Calculated properties

Formula & Symmetry & Case & Theory & Remark & Result & experiment \\
\hline
ordered Sn$_{0.75}$Ge$_{0.25}$Se$_2$ & C2/m, monoclinic & - & DFT (LDA) & - & total energy with respect to the P-3m1-ordered phase -0.188 meV per atom & - \\
IrSi & P213 & - & DFT-PBE & - & cell volume per atom 13.5 Å3/atom & IrSi (Pnma): volume 13.99 Å³/atom (diffraction) \\
ordered Ge$_{0.5}$Si$_{0.5}$O$_2$ & P321, trigonal & under biaxial strain of -0.8% in the (0001) plane & DFT-PBE & - & electron band mass 0.57 m_0 & - \\
SnGeSi4 & Cm & - & LAK & - & calculated minimum direct band gap 0.366 eV & - \\
spinel MgRh2O4 & Fd-3m & - & HSE06@PBE & - & calculated bandgap energy 2.93 eV & - \\
Pt$_6$GeSi$_2$ & P-62m, hexagonal & under biaxial strain of +1% in the (0001) plane & PET-OMat-S (machine-learned potential) & - & strain energy 0.861 meV per atom; mean in-plane stress σ$_∥$ (positive = tensile) 0.876 GPa & - \\
ordered Si$_{0.5}$Ge$_{0.5}$ & R-3m, rhombohedral & - & HSEsol & - & calculated bandgap energy 0.96 eV & Si0.5Ge0.5 (alloy, amorphous): optical gap 1.45 eV (film, hydrogenated a-Si,Ge:H, about 50 at.% Ge, glow discharge, Tauc plot) \\
RhCo & R-3m & - & DFT (LDA) & not the ground state & ΔH$_f$ 0.10 eV atom⁻¹ & - \\
B2 rhodium aluminide & - & - & DFT-PBE & - & average DOS within approximately ±0.2 eV of the Fermi level 0.279 states/eV per atom & - \\
KAuSeO6 & P312 & - & SevenNet-0 (machine-learned potential) & without LO-TO splitting & highest Γ-point phonon frequency 629 cm⁻¹ & - \\
AuNaTe4 & P2/c & at 8 GPa & DFT-PBE & - & cell volume per atom 26.3 Å3/atom & - \\
HgBe$_3$S$_2$Se$_2$ & Pmm2, orthorhombic & under biaxial strain of +1% in the (010) plane & PET-OMAD-S (machine-learned potential) & - & cell volume per atom 18.1 Å3/atom & - \\
Li$_2$PbPBi & P4mm, tetragonal & - & DFT-PBEsol & - & crystal density 6.439 g/cm^3; mean NN distance 2.659 angstrom & - \\
hcp Ru & P63/mmc & +2.25% biaxial strain in the (10-10) plane & PET-OMAD-S (machine-learned potential) & - & cell volume per atom 13.7 Å3/atom & unstrained Ru (P63/mmc): volume 13.57 Å³/atom (diffraction) \\
Sn$_3$N$_4$ (tritin tetranitride) & I-43d, cubic & - & SevenNet-l3i5 (machine-learned potential) & without LO-TO splitting & highest Γ-point phonon frequency 669 cm⁻¹ & - \\
Pb$_2$ZrTiO$_6$ (lead zirconate titanate 50/50) & I4mm, tetragonal & - & DFT-PBE & - & calculated bandgap energy 2.35 eV & - \\
IrPtSi$_2$ & P2$_1$/m, monoclinic & under biaxial strain of -1.2% in the (001) plane & DFT-r2SCAN & - & average DOS within approximately ±0.2 eV of the Fermi level 0.122 states/eV per atom & - \\
GdAlO$_3$ (gadolinium orthoaluminate) & P3m1, trigonal & - & DFT-PBEsol & - & largest single-site spin moment (m$_{max}$) 6.990 μB & GdAlO3 (Pnma): ordered moment 6.1 μB (for Gd, below 0.83 of the Néel temperature, neutron diffraction) \\
cubic lead(II) zirconate & - & - & BLYP & doubtful & harmonic mean of the directional hole effective masses 1.652 m_0 & - \\
HfTi$_2$VO$_8$ & P-4m2, tetragonal & - & LAK & - & average DOS within approximately ±0.4 eV of the Fermi level 0.234 states/eV per atom; spin polarisation in the vicinity of the Fermi level 99.32 %; largest single-site spin moment (m$_{max}$) 1.038 μB & - \\
TiGeO4 & Cmmm & - & SCAN & - & cell volume per atom 9.9 Å3/atom & - \\
Ga$_2$NAs & P3m1, trigonal & - & DFT-PBEsol & - & ΔH$_f$ -0.13 eV atom⁻¹ & - \\
PbVNSb & P3m1, trigonal & - & DFT-PBE & - & crystal density 7.882 g/cm^3; mean NN distance 2.331 angstrom; unit-cell edge length a 3.309 angstrom; c lattice constant 8.753 angstrom; average V-site bond length (3 nearest neighbors) 1.914 angstrom & - \\
ordered KCl$_{0.5}$Br$_{0.5}$ & R-3m, rhombohedral & - & DFT-PBE & - & unit-cell edge length a 4.606 angstrom; c lattice constant 22.62 angstrom; crystal density 2.320 g/cm^3; mean NN distance 3.235 angstrom; shortest Br–neighbor distance in the first coordination shell 3.311 angstrom; longest Br bond length in the first coordination shell 3.311 angstrom & - \\